TiCo2NiSi2 (titanium cobalt nickel silicide) in Pmn21, (100) surface, 5.4 Å thick layer
functional: DFT-HSE06
computed band gap: 0.00 eV

SrMgGe3 (strontium magnesium germanide) in Cmcm, (001) surface, 8.1 Å thick layer
functional: DFT-PBEsol
computed band gap: 0.00 eV

Ge5S2Se2Te in Cm
functional: HISS+SOC
computed band gap: 0.53 eV

Cu2WSe4 in P-42m
functional: r2SCAN+rVV10
computed band gap: 1.09 eV

NaCl-type zirconium monoarsenide
functional: DFT-PBEsol
computed band gap: 0.00 eV
lab value: ZrAs (P63/mmc): band gap 0 eV (metallic, no gap)

Zr2BTe(11-20) in P63/mmc, 3.6 Å thick layer
functional: DFT-HSE06
computed band gap: 0.00 eV

HfZr2TiTe8 (hafnium zirconium titanium telluride) in P2/m, ultrathin sheet, 2L
functional: HSE06+D3(BJ)
computed band gap: 0.00 eV

Ca-Sc-Ni compound CaSc4Ni5 in P4/mmm, (101) surface, 12.4 Å thick layer
functional: DFT-HSE06
computed band gap: 0.00 eV

La4GeSb, film, in (001) orientation,, ca. 9 Å thick, in the ordered crystal's own setting, outermost Sb sites occupied by As
functional: DFT-PBEsol
computed band gap: 0.00 eV

La-Ru-Cu compound La3Ru2Cu4 in C2/m
functional: optB86b-vdW
computed band gap: 0.00 eV

V3AgS6 (vanadium silver sulfide) in R-3, (11-20) surface, 8.2 Å thick layer
functional: DFT-HSE06
remark: doubtful
computed band gap: 0.38 eV

MnFeS3 (manganese iron sulfide) in P21/m, (010) surface, 8.1 Å thick layer
functional: DFT-HSE06
computed band gap: 0.00 eV

Ti3PdNi3P4 (titanium palladium nickel phosphide) in Pm
functional: DFT-HSE06
computed band gap: 0.00 eV

Bi3SbTe2(010) in C2/c, 7.0 Å thick layer
functional: DFT-r2SCAN
computed band gap: 0.00 eV

Li2SrGeS4 in I-42m, (100) surface, 6.5 Å film
functional: SOGGA
computed band gap: 2.86 eV
lab value: bulk Li2SrGeS4 (I-42m): band gap 3.75 eV (powder, optical absorption edge)

ZrNb2C2 (zirconium niobium carbide) in Immm, (100) surface, 6.4 Å thick layer
functional: DFT-PBEsol
computed band gap: 0.00 eV

MgLa2HfO6 (magnesium lanthanum hafnium oxide), film, in (11-20) orientation,, t ≈ 11 Å, outermost O atoms replaced with Se
functional: HSEsol+SOC
computed band gap: 3.64 eV

ErCuGe (erbium copper germanide) in P63mc
functional: DFT-r2SCAN
computed band gap: 0.00 eV

SrAg2S2 (strontium silver sulfide) in P-3m1, (0001) surface, 20.7 Å thick layer
functional: DFT (LDA)
computed band gap: 0.53 eV

HfNbTi2O8 (hafnium niobium titanium oxide) in Cmmm, (010) surface, 10.0 Å thick layer
functional: HISS
remark: doubtful
computed band gap: 0.98 eV

Pb2CdS3 (lead cadmium sulfide) in Cmcm, (001) surface, 8.7 Å thick layer
functional: DFT-HSE06
computed band gap: 1.81 eV

InMnF3 (indium manganese fluoride) in Ama2, (100) surface, 8.1 Å thick layer
functional: DFT-HSE06
remark: not the ground state
computed band gap: 3.31 eV

magnesium tetraphosphide (MgP4) in P21/c
functional: DFT-HSE06
computed band gap: 1.21 eV

LaSeCl(100) in Pnma, 18.8 Å thick layer
functional: DFT-HSE06
computed band gap: 1.98 eV